Formula & Symmetry & Case & Theory & Volume per atom [Å³/atom] & experimental value \\
\hline
rhombohedral Si$_2$GeSn & R3m, #160 & uniaxial [0001] strain of +1% & DFT-PBEsol & 24.5 & - \\
rhombohedral PtPd$_4$ & R$\bar{3}$m, #166 & uniaxial [0001] strain of +2% & EAM (force field) & 14.8 & - \\
rhombohedral LaYAl$_2$O$_6$ & R32, #155 & (0001) biaxial strain, ε = -2.4% & PET-OMat-S (machine-learned potential) & 10.4 & - \\
orthorhombic Cr$_3$AlB$_4$ & Pmmm, #47 & uniaxial [010] strain of -1.5% & DFT-PBEsol & 8.4 & unstrained Cr3AlB4 (Pmmm): volume = 8.83 Å³/atom (diffraction) \\